{"compound": "trigonal CdHgSTe", "space_group": "P3m1, no. 156", "method": "revPBE", "remark": "without LO-TO splitting", "highest phonon wavenumber at q = 0 (without LO–TO splitting) [1/cm]": 229}
{"compound": "SrTiO3", "space_group": "P4mm", "system": "-0.8% biaxial strain in the (001) plane", "method": "PBEsol", "softest optical mode frequency at q = 0 (negative if unstable) [1/cm]": 100.3}
{"compound": "4H-Ge", "space_group": "P6₃/mmc, no. 194", "method": "LAK", "volume [Å³ per atom]": 24.3, "experimental value": "Ge (Fd-3m): volume 22.64 Å³/atom (298 K, diffraction)"}
{"compound": "VReS₄", "system": "2D form", "method": "r2SCAN", "calculated bandgap energy [eV]": 1.17}
{"compound": "1T-HfSe₂", "space_group": "P3̄m1, no. 164", "system": "-4.5% biaxial strain in (0001), no Poisson relaxation", "method": "PBE+D3(BJ)", "mean nearest-neighbour distance [Å]": 2.635, "shortest Hf–neighbor distance in the first coordination shell [Å]": 2.635, "maximum distance from Hf to its first-shell neighbors [Å]": 2.635}
{"compound": "rhombohedral NaLiTaVO₆", "space_group": "R3, no. 146", "system": "+2.4% biaxial strain in (112̄0), no Poisson relaxation", "method": "PBE", "hole effective mass (harmonic mean over directions) [mₑ]": 2.409}
{"compound": "orthorhombic ThCoAl₄", "space_group": "Cmcm, no. 63", "method": "PET-OMat-S (machine-learned potential)", "G_VRH [GPa]": 61.70, "VRH Young's modulus [GPa]": 153.4, "Poisson's ratio from the Hill-averaged bulk and shear moduli": 0.243, "polycrystalline P-wave velocity [km s⁻¹]": 5.462, "aggregate shear-wave velocity VS [km s⁻¹]": 3.181, "Debye temperature (elastic) [K]": 400.1}
{"compound": "B2 NiAl", "system": "-2% strain applied along the [111] axis", "method": "LDA", "remark": "without LO-TO splitting", "highest phonon wavenumber at q = 0 (without LO–TO splitting) [1/cm]": 351}
{"compound": "rhombohedral Li₂NbBiSe₆", "space_group": "R3̄, no. 148", "system": "pressurized to 6 GPa", "method": "r2SCAN", "electronic density of states near the Fermi level (within about 0.2 eV) [states/eV per atom]": 0.450}
{"compound": "Sc2O3", "space_group": "R3m", "method": "PBEsol", "remark": "without LO-TO splitting", "highest phonon wavenumber at q = 0 (without LO–TO splitting) [1/cm]": 620, "experimental value": "Sc2O3 (Ia-3): highest zone-centre phonon 669 cm⁻¹ (powder, Raman)"}
{"compound": "monoclinic Ga₃Al₂P₅", "space_group": "Cm, no. 8", "method": "PBEsol", "calculated bandgap energy [eV]": 1.47}
{"compound": "trigonal NiGe₂", "space_group": "P3̄m1, no. 164", "method": "MACE-MPA-0 (machine-learned potential)", "remark": "without LO-TO splitting", "highest phonon wavenumber at q = 0 (without LO–TO splitting) [1/cm]": 196}
{"compound": "hexagonal WReS₄", "space_group": "P6̄m2, no. 187", "system": "pressurized to 1.5 GPa", "method": "rev-vdW-DF2", "unit cell dimension a [Å]": 3.152, "unit cell dimension c [Å]": 12.02, "volumetric mass density [g/cc]": 7.999, "mean nearest-neighbour distance [Å]": 2.408, "shortest Re–neighbor distance in the first coordination shell [Å]": 2.403, "maximum distance from Re to its first-shell neighbors [Å]": 2.403}
{"compound": "3R-GaSe", "method": "rVV10", "softest optical mode frequency at q = 0 (negative if unstable) [1/cm]": 54.50}
{"compound": "orthorhombic Pb₃ZrTi₂O₉", "space_group": "Pmm2, no. 25", "system": "biaxial ε∥ = -1%, (001) plane", "method": "r2SCAN", "remark": "doubtful", "hole effective mass (harmonic mean over directions) [mₑ]": 0.540}
{"compound": "rhombohedral GeSi₅C₅Sn", "space_group": "R3, no. 146", "system": "biaxial ε∥ = -2%, (0001) plane", "method": "HSE06@PBE", "calculated bandgap energy [eV]": 2.53}
{"compound": "orthorhombic Fe₂Co₃PtNi₂", "space_group": "Pmmm, no. 47", "method": "PET-OMat-S (machine-learned potential)", "volume [Å³ per atom]": 11.7}
{"compound": "tetragonal BaSr₂Ge₃O₉", "space_group": "P4/mmm, no. 123", "method": "r2SCAN", "volume [Å³ per atom]": 11.4}
{"compound": "orthorhombic ScGe", "space_group": "Cmcm, no. 63", "method": "PBEsol", "maximum distance from Sc to its first-shell neighbors [Å]": 3.013}
{"compound": "CoPd3Si4", "space_group": "Pm", "method": "MACE-MPA-0 (machine-learned potential)", "ΔHf [eV atom⁻¹]": -0.54}
{"compound": "Mg4GeSiO8", "space_group": "P3m1", "method": "PBEsol", "hole effective mass (harmonic mean over directions) [mₑ]": 3.528}
{"compound": "orthorhombic PdNiGeSi", "space_group": "Pmn2₁, no. 31", "system": "biaxial ε∥ = -2%, (001) plane", "method": "PBEsol", "electronic density of states near the Fermi level (within about 0.2 eV) [states/eV per atom]": 0.286, "energy relative to the unstrained structure [meV per atom]": 8.774, "avg. in-plane stress (+ = tension) [GPa]": -5.020}
{"compound": "TiCu", "space_group": "P-6m2", "method": "MACE-MPA-0 (machine-learned potential)", "remark": "without LO-TO splitting", "highest phonon wavenumber at q = 0 (without LO–TO splitting) [1/cm]": 226}
{"compound": "hcp Fe", "method": "LDA", "electronic density of states near the Fermi level (within about 0.2 eV) [states/eV per atom]": 1.135, "average electron speed at the Fermi level [10⁵ m/s]": 3.966}
{"compound": "cubic Te", "space_group": "Pm3̄m, no. 221", "system": "biaxial ε∥ = -1.5%, (110) plane", "method": "PBEsol", "volume [Å³ per atom]": 30.9, "experimental value": "unstrained Te (P3121): volume 34.00 Å³/atom (diffraction)"}
{"compound": "triclinic Na₆AsPS₄Se₄", "space_group": "P1, no. 1", "system": "+1% biaxial strain in (001), no Poisson relaxation", "method": "HSE06@PBE", "calculated direct gap Eg,dir [eV]": 2.010}
{"compound": "orthorhombic FeCo₅Pt₆", "space_group": "Cmmm, no. 65", "method": "MACE-MPA-0 (machine-learned potential)", "G_VRH [GPa]": 106.5, "VRH Young's modulus [GPa]": 276.9, "Poisson's ratio from the Hill-averaged bulk and shear moduli": 0.300, "polycrystalline P-wave velocity [km s⁻¹]": 4.910, "aggregate shear-wave velocity VS [km s⁻¹]": 2.626, "Debye temperature (elastic) [K]": 365.6}
{"compound": "orthorhombic ZrTi₂N₃", "space_group": "Immm, no. 71", "method": "SevenNet-l3i5 (machine-learned potential)", "volume [Å³ per atom]": 10.5}
{"compound": "tetragonal Ge₂SeTe", "space_group": "P4/mmm, no. 123", "method": "LDA", "ΔHf [eV atom⁻¹]": -0.10}
{"compound": "orthorhombic HfTiO₄", "space_group": "Pmc2₁, no. 26", "method": "MACE-MPA-0+D3(BJ) (machine-learned potential)", "remark": "doubtful", "volume [Å³ per atom]": 18.9}
{"compound": "InGaO3", "space_group": "R3c", "system": "-1.5% biaxial strain in the (11-20) plane", "method": "PBE", "effective mass of electrons [mₑ]": 0.17}
{"compound": "Ti2TaMoSi4", "space_group": "Pmm2", "method": "r2SCAN", "remark": "doubtful: it relaxed to a cell whose proportions differ from the given one's by over 8%", "electronic density of states near the Fermi level (within about 0.2 eV) [states/eV per atom]": 0.429}